First-principles data

DFT (r2SCAN) predicts that PtNiLiGe (space group Pmmm) has a bulk modulus B of 154 GPa.

DFT (PBE) predicts that ε-TiH$_{2}$ has a bulk modulus B of 141 GPa. When it is measured, the bulk modulus is 142 GPa (powder, synchrotron X-ray diffraction to 90 GPa).

DFT (r2SCAN) gives TaMn2 (space group P63/mmc) a bulk modulus B of 118 GPa.

r2SCAN+rVV10 predicts that double perovskite CuBiCs$_{2}$Cl$_{6}$ has a bulk modulus B of 37 GPa.

DFT (r2SCAN) gives TbNiAl2 intermetallic (space group Cmcm, #63) a bulk modulus B of 97 GPa.

DFT (r2SCAN) predicts that Sn$_{2}$Ti$_{5}$Si (space group I4/mcm) has a bulk modulus B of 125 GPa.

r2SCAN+rVV10 predicts that Cr$_{4}$AgTl$_{3}$O$_{14}$ (space group C2/c) has a bulk modulus B of 33 GPa.

DFT (PBE) predicts that VS (space group I41md) has a bulk modulus B of 169 GPa.